Simulation summary

DFT (PBEsol) predicts that V substituting for W in K2WO4 [P-1] (1 in 4) has a net spin moment of the cell of 1 μB and a largest spin moment on one atom of 0.265 μB. When NiFe (P4/mmm) is measured, the volume is 11.49 Å³/atom (diffraction). EAM (force field) gives NiFe [No. 99] a volume of 11.3 Å³/atom. WC gives the (11-20) surface of AlInO3 [R3c] (7.7 Å film) an electron affinity of 4.76 eV. WC predicts that the (100) surface plane of IrPtSi2 [No. 31] (3.5-Å-thick slab) (remark: doubtful: it includes the strain energy of another functional's geometry) has a surface energy of 1.65 J/m2.